DFT results

## CoTi intermetallic (Pm-3m)
r2SCAN results
remark: doubtful
net moment: 0.45 μB per atom

## Heusler Ni2MnSn (Fm-3m), (110) facet, 6.3 Å thick layer
PBEsol results
net moment: 1.10 μB per atom

## manganese aluminum carbide Mn3AlC (Pm-3m)
LDA results
net moment: 0.93 μB per atom
experiment: net moment = 0.72 μB/atom (extrapolated to 0 K, from the saturation magnetisation, on an induction-melted alloy)

## Mn3Co3AsP2 (P-62m)
PBE results
net moment: 1.03 μB per atom

## CoNiTiSnO6 (R3)
PBEsol results
net moment: 0.50 μB per atom

## L12 Ni3Fe (Pm-3m)
PBE results
net moment: 1.18 μB per atom
experiment: saturation moment per atom = 1.2 μB (Cu3Au type, 0 K, ordered state)

## manganese monogermanide (P2_13), (001) facet, 9.5 Å thick layer
PBE results
net moment: 1.11 μB per atom

## tetragonal Fe2As (P4/nmm)
PBE results
net moment: 1.11 μB per atom